Simulation summary

Al2 As1 P1 in P$\bar{4}$m2, -2.4% [001] uniaxial strain | r²SCAN | lattice parameter along the a axis: 3.972 Å | cell parameter along the c axis: 5.439 Å | D$_{calc}$: 3.093 g/cm³ | average nearest-neighbor distance: 2.394 Å | minimum first-shell distance around As: 2.434 Å | longest As–neighbour distance in the first coordination sphere: 2.434 Å
francium rubidium tantalum oxide FrRb$_2$TaO$_4$ in I$\bar{4}$2m, under biaxial strain of +2% in the (001) plane | r²SCAN | lattice parameter along the a axis: 6.965 Å | cell parameter along the c axis: 8.020 Å | D$_{calc}$: 5.455 g/cm³ | average nearest-neighbor distance: 2.277 Å | minimum first-shell distance around Rb: 2.797 Å | longest Rb–neighbour distance in the first coordination sphere: 2.797 Å
PbZnS2 in Pmn21 | r2SCAN+rVV10 | lattice parameter along the a axis: 3.922 Å | b-axis lattice constant: 11.49 Å | cell parameter along the c axis: 4.482 Å | D$_{calc}$: 5.535 g/cm³ | average nearest-neighbor distance: 2.473 Å | minimum first-shell distance around S: 2.262 Å
wurtzite BeO in P63mc, -1.5% biaxial strain in the (11-20) plane | r²SCAN | lattice parameter along the a axis: 2.669 Å | cell parameter along the c axis: 4.310 Å | D$_{calc}$: 3.089 g/cm³ | average nearest-neighbor distance: 1.628 Å | minimum first-shell distance around Be: 1.628 Å | longest Be–neighbour distance in the first coordination sphere: 1.639 Å [measured: unstrained BeO (bromellite, P63mc): density = 3.017 g/cm³ (single crystal, natural crystals, about 98% BeO); unstrained BeO (wurtzite, P63mc): a = 2.7, c = 4.38 Å]
intermetallic La$_2$Pt$_4$ZnAg$_3$ in C222, under biaxial strain of -2% in the (100) plane | r²SCAN | lattice parameter along the a axis: 5.796 Å | b-axis lattice constant: 12.58 Å | cell parameter along the c axis: 5.527 Å | D$_{calc}$: 11.92 g/cm³ | average nearest-neighbor distance: 2.727 Å | minimum first-shell distance around Zn: 2.609 Å
Br2 Cl2 Cs2 Pt1 in Pmm2, under biaxial strain of -3% in the (001) plane | r²SCAN | lattice parameter along the a axis: 4.695 Å | b-axis lattice constant: 7.367 Å | cell parameter along the c axis: 7.759 Å | D$_{calc}$: 4.280 g/cm³ | average nearest-neighbor distance: 2.697 Å | minimum first-shell distance around Cs: 3.470 Å
tin lead silicide Sn$_2$PbSi in P$\bar{6}$m2, -2% [0001] uniaxial strain | r²SCAN | lattice parameter along the a axis: 4.503 Å | cell parameter along the c axis: 14.64 Å | D$_{calc}$: 6.108 g/cm³ | average nearest-neighbor distance: 2.678 Å | minimum first-shell distance around Si: 2.381 Å | longest Si–neighbour distance in the first coordination sphere: 2.702 Å
tantalum niobium antimonide Ta$_2$NbSb in P4$_2$/mmc | r²SCAN | lattice parameter along the a axis: 5.284 Å | cell parameter along the c axis: 5.252 Å | D$_{calc}$: 13.06 g/cm³ | average nearest-neighbor distance: 2.709 Å
InAl3N2As2 in P3m1, at 20 GPa | r²SCAN | lattice parameter along the a axis: 3.466 Å | cell parameter along the c axis: 11.66 Å | D$_{calc}$: 5.115 g/cm³ | average nearest-neighbor distance: 2.073 Å | minimum first-shell distance around As: 2.255 Å | longest As–neighbour distance in the first coordination sphere: 2.318 Å
tin germanide Sn$_3$Ge$_2$ in Imm2, at a pressure of 1 GPa | r²SCAN | lattice parameter along the a axis: 4.370 Å | b-axis lattice constant: 4.369 Å | cell parameter along the c axis: 30.96 Å | D$_{calc}$: 5.633 g/cm³ | average nearest-neighbor distance: 2.643 Å | minimum first-shell distance around Sn: 2.650 Å
cesium thallium copper chloride CsTlCu$_2$Cl$_4$ in I222 | r²SCAN | lattice parameter along the a axis: 7.518 Å | b-axis lattice constant: 8.020 Å | cell parameter along the c axis: 8.138 Å | D$_{calc}$: 4.103 g/cm³ | average nearest-neighbor distance: 2.411 Å | average Cl nearest-neighbor distance: 2.118 Å
B1 Ga1 P2 in P3m1, +2% [1$\bar{1}$00] uniaxial strain | r²SCAN | lattice parameter along the a axis: 3.556 Å | cell parameter along the c axis: 5.909 Å | D$_{calc}$: 3.701 g/cm³ | average nearest-neighbor distance: 2.084 Å | minimum first-shell distance around B: 1.981 Å | longest B–neighbour distance in the first coordination sphere: 2.162 Å
copper indium gallium telluride Cu$_2$InGaTe$_4$ in I$\bar{4}$, at a pressure of 8 GPa | r²SCAN | lattice parameter along the a axis: 5.898 Å | cell parameter along the c axis: 11.79 Å | D$_{calc}$: 6.654 g/cm³ | average nearest-neighbor distance: 2.513 Å | Cu-site bond length averaged over the 4 nearest neighbours: 2.475 Å
Cd3 Ga1 In2 Sr2 Zn2 in C2 | r²SCAN | lattice parameter along the a axis: 6.447 Å | b-axis lattice constant: 11.76 Å | cell parameter along the c axis: 6.448 Å | D$_{calc}$: 6.402 g/cm³ | average nearest-neighbor distance: 2.817 Å | cell angle beta (conventional cell): 90.13 °
Cu3Au-type TaIr$_3$, at a pressure of 2 GPa | r²SCAN | lattice parameter along the a axis: 3.891 Å | D$_{calc}$: 21.36 g/cm³ | average nearest-neighbor distance: 2.751 Å [measured: TaIr3 (Pm-3m) at ambient pressure: a = 3.889 Å (diffraction), density = 20.6 g/cm³ (approximate)]
Pb2 S2 Sn1 Te1 in P$\bar{3}$m1 | r²SCAN | lattice parameter along the a axis: 4.319 Å | cell parameter along the c axis: 10.56 Å | D$_{calc}$: 7.055 g/cm³ | average nearest-neighbor distance: 3.012 Å | minimum first-shell distance around Sn: 2.950 Å | longest Sn–neighbour distance in the first coordination sphere: 2.950 Å
intermetallic TaVPd$_2$ in P4mm | r²SCAN | lattice parameter along the a axis: 3.194 Å | cell parameter along the c axis: 5.988 Å | D$_{calc}$: 12.09 g/cm³ | average nearest-neighbor distance: 2.634 Å
lead aluminum tantalum oxide Pb$_2$AlTaO$_6$ in R$\bar{3}$ | GGA-PBEsol | lattice parameter along the a axis: 5.535 Å | cell parameter along the c axis: 13.56 Å | D$_{calc}$: 9.948 g/cm³ | average nearest-neighbor distance: 2.097 Å
titanium arsenide TiAs in P$\bar{6}$m2, under biaxial strain of -2% in the (0001) plane | r²SCAN | lattice parameter along the a axis: 3.415 Å | cell parameter along the c axis: 3.386 Å | D$_{calc}$: 5.962 g/cm³ | average nearest-neighbor distance: 2.599 Å | minimum first-shell distance around As: 2.599 Å | longest As–neighbour distance in the first coordination sphere: 2.599 Å
titanium tantalum antimonide Ti$_5$TaSb$_2$ in P$\bar{4}$m2 | GGA-PBEsol | lattice parameter along the a axis: 5.147 Å | cell parameter along the c axis: 5.204 Å | D$_{calc}$: 7.994 g/cm³ | average nearest-neighbor distance: 2.641 Å
yttrium lead carbide Y$_3$PbC in Pm$\bar{3}$m | GGA-PBEsol | lattice parameter along the a axis: 4.856 Å | D$_{calc}$: 7.045 g/cm³ | average nearest-neighbor distance: 2.629 Å
chalcopyrite AgAlTe$_2$, at a pressure of 2 GPa | r²SCAN | lattice parameter along the a axis: 6.292 Å | cell parameter along the c axis: 11.93 Å | D$_{calc}$: 5.484 g/cm³ | average nearest-neighbor distance: 2.643 Å | minimum first-shell distance around Ag: 2.755 Å | longest Ag–neighbour distance in the first coordination sphere: 2.755 Å [measured: AgAlTe2 (chalcopyrite, I-42d) at ambient pressure: a = 6.308, c = 11.854 Å]
AlB2-type MnB$_2$ in P6/mmm, +1.5% [1$\bar{1}$00] uniaxial strain | r²SCAN | lattice parameter along the a axis: 3.037 Å | cell parameter along the c axis: 3.014 Å | D$_{calc}$: 5.328 g/cm³ | average nearest-neighbor distance: 1.927 Å | minimum first-shell distance around B: 1.740 Å | longest B–neighbour distance in the first coordination sphere: 1.757 Å [measured: unstrained MnB2 (P6/mmm): a = 3.009, c = 3.039 Å, density = 5.3 g/cm³]
Bi1 Li1 O1 Se1 in P4/nmm, under biaxial strain of -0.75% in the (001) plane | r²SCAN | lattice parameter along the a axis: 3.944 Å | cell parameter along the c axis: 9.061 Å | D$_{calc}$: 7.326 g/cm³ | average nearest-neighbor distance: 2.428 Å | minimum first-shell distance around O: 2.329 Å | longest O–neighbour distance in the first coordination sphere: 2.329 Å